Computed values

When monoclinic F3IrO in Cc, #9 is calculated with DFT-r2SCAN, the highest magnetic moment on any atom is 0.78 μ_B, the magnetization is 0.00 T and the energy gain of the FM state over the most stable alternative spin configuration is -8 meV per magnetic atom.

When tetragonal NiRh in I4_1/amd, #141 is calculated with DFT-r2SCAN, the highest magnetic moment on any atom is 0.96 μ_B, the magnetization is 0.78 T, the Fermi-level spin polarization magnitude is 18 % and the energy gain of the FM state over the most stable alternative spin configuration is 13 meV per magnetic atom.

When RbReBr5 in C2/m is calculated with r2SCAN+rVV10 (remark: the magnetic order is undecided), the highest magnetic moment on any atom is 1.96 μ_B, the magnetization is 0.16 T, the Fermi-level spin polarization magnitude is 100 % and the energy gain of the FM state over the most stable alternative spin configuration is 1 meV per magnetic atom.

When monoclinic Ba2NiRb7 in C2/m, #12 is calculated with DFT-r2SCAN, the highest magnetic moment on any atom is 0.37 μ_B, the magnetization is 0.01 T, the Fermi-level spin polarization magnitude is 2 % and the energy gain of the FM state over the most stable alternative spin configuration is 4 meV per magnetic atom.

We ran DFT-r2SCAN on PaNiAsN in P4/nmm (remark: the magnetic order is undecided) and found that its highest magnetic moment on any atom is 0.30 μ_B, its magnetization is 0.00 T, its Fermi-level spin polarization magnitude is 0.0 % and its energy gain of the FM state over the most stable alternative spin configuration is -0.4 meV per magnetic atom.

We ran DFT-r2SCAN on orthorhombic MnRh2Si in Pmma, #51 and found that its highest magnetic moment on any atom is 3.98 μ_B, its magnetization is 0.00 T, its Fermi-level spin polarization magnitude is 0.0 % and its energy gain of the FM state over the most stable alternative spin configuration is -93 meV per magnetic atom.

We ran r2SCAN+U on CsNiInF6 in F-43m and found that its highest magnetic moment on any atom is 1.78 μ_B, its magnetization is 0.00 T and its energy gain of the FM state over the most stable alternative spin configuration is -3.9 meV per magnetic atom.

We ran DFT-PBE on Ca2FeTiO6 in P21/c and found that its highest magnetic moment on any atom is 1.56 μ_B, its magnetization is 0.22 T, its Fermi-level spin polarization magnitude is 100 % and its energy gain of the FM state over the most stable alternative spin configuration is 51 meV per magnetic atom.

When MnFe2IrO8 in Imm2 is calculated with DFT-r2SCAN (remark: the magnetic order is undecided), the highest magnetic moment on any atom is 3.57 μ_B, the magnetization is 0.18 T, the Fermi-level spin polarization magnitude is 5 % and the energy gain of the FM state over the most stable alternative spin configuration is -8 meV per magnetic atom.

When monoclinic Fe2GeRb4S8Zn in P2, #3 is calculated with DFT-r2SCAN, the highest magnetic moment on any atom is 3.35 μ_B, the magnetization is 0.00 T and the energy gain of the FM state over the most stable alternative spin configuration is -541 meV per magnetic atom.

In the lab, Al3B6Co20 (Fm-3m) shows an ordered moment of 0.6 μB (for Co, thermomagnetic measurement) and a saturation moment per atom of 0.41 μB (Cr23C6 type). We ran DFT-r2SCAN on cubic Al3B6Co20 in Fm-3m, #225 (remark: the magnetic order is undecided) and found that its highest magnetic moment on any atom is 1.51 μ_B, its magnetization is 0.96 T and its Fermi-level spin polarization magnitude is 41 %.

We ran DFT-HSE06 on rhombohedral N2NaU in R-3m, #166 and found that its highest magnetic moment on any atom is 0.92 μ_B, its magnetization is 0.00 T and its energy gain of the FM state over the most stable alternative spin configuration is -10 meV per magnetic atom.